formula, symmetry, case, method, remark, result, expt.
wurtzite gallium phosphide, P63mc, -, GW (G0W0 from PBE), -, computed band gap 1.91 eV, "GaP (P63mc): band gap 2.19 eV (nanostructure, film, 10 K, photoluminescence excitation)"
rhombohedral CHfN4V4, R3m, -, PBEsol, -, computed band gap 0.00 eV, -
tetragonal ordered InP0.25As0.75, I-42m, -, MACE-MPA-0 (machine-learned potential), without LO-TO splitting, highest optical phonon frequency at Γ 296 cm-1, -
tetragonal CuNb2, P4/mmm, with the lattice vectors of Ga2Cu, PW91, -, density of states within about 0.2 eV of the Fermi energy 0.832 states/eV per atom; average v_F 4.086 10⁵ m/s, -